Calculated properties

PET-OMat-S (machine-learned potential) predicts that AgO in P4$_2$/mmc ((001) plane strained biaxially by +1.5%, remaining dimensions unchanged) (remark: without LO-TO splitting) has a highest optical phonon frequency at Γ of 409 cm⁻¹.
MACE-MPA-0 (machine-learned potential) gives MgHg2ZnSe4 in Pmm2 a bulk modulus K of 44 GPa.
Experiment gives Si0.5Ge0.5 (diamond-type random alloy, Fd-3m) a highest zone-centre phonon of 490 cm⁻¹ (film, 300 K, Raman scattering). PET-OMat-S (machine-learned potential) predicts that ordered Si$_{0.5}$Ge$_{0.5}$ in P$\bar{6}$m2 (ε$_{biax}$ = -1% in the (10$\bar{1}$0) plane) (remark: without LO-TO splitting) has a highest optical phonon frequency at Γ of 459 cm⁻¹.
DFT (PBEsol) predicts that L12 Pd$_3$Sc in Pm$\bar{3}$m has a c$_{44}$ of 97.18 GPa, a ν$_{VRH}$ of 0.315, a polycrystalline longitudinal sound velocity of 5.179 km/s, a transverse elastic wave velocity in the polycrystal of 2.692 km/s and an elastic Debye temperature θ$_D$ of 360.9 K.
Stillinger-Weber (force field) predicts that ordered Cd$_{0.5}$Hg$_{0.5}$S$_{0.75}$Se$_{0.25}$ in P3m1 (ε$_{biax}$ = +2% in the (10$\bar{1}$0) plane) has a lowest optical phonon frequency at Γ (imaginary shown as negative) of 43.12 cm⁻¹.
PBE+U predicts that F$_9$K$_3$Mn$_2$Ni in P6$_3$/mmc has a heat of formation of -2.89 eV atom⁻¹.
HSE06@PBE predicts that ordered GaTe$_{0.375}$Se$_{0.375}$S$_{0.25}$ in Pm (shear strain of +6.75% between the [100] and [010] directions) has a computed band gap E$_g$ of 1.11 eV.
SevenNet-0+D3(BJ) (machine-learned potential) predicts that AsMgNa in P4/nmm ((001) plane strained biaxially by +2.4%, remaining dimensions unchanged) (remark: without LO-TO splitting) has a highest optical phonon frequency at Γ of 270 cm⁻¹.
As measured, CaTiO3 (orthorhombic perovskite, Pnma) has a smallest direct gap of 3.5 eV (Gamma-Gamma, approximate). DFT (PBEsol) predicts that cubic CaTiO3 in Pm-3m has a computed minimum direct band gap of 2.367 eV.
optB88-vdW predicts that ordered TiSi$_{0.5}$Ge$_{0.5}$ in Pmmm (P = 10 GPa) has a N(E) within ~0.2 eV of E$_F$ of 0.554 states/eV per atom.
DFT (PBE) predicts that ordered LiTa$_{0.5}$Nb$_{0.5}$O$_3$ in R3 (shear strain of +4.5% between the [1$\bar{1}$00] and [11$\bar{2}$0] directions) has a CBM effective mass of 0.95 m₀.
DFT (PBEsol) gives Ge$_4$Pb$_3$Si in P3m1 an average volume per atom of 28.7 A^3/atom.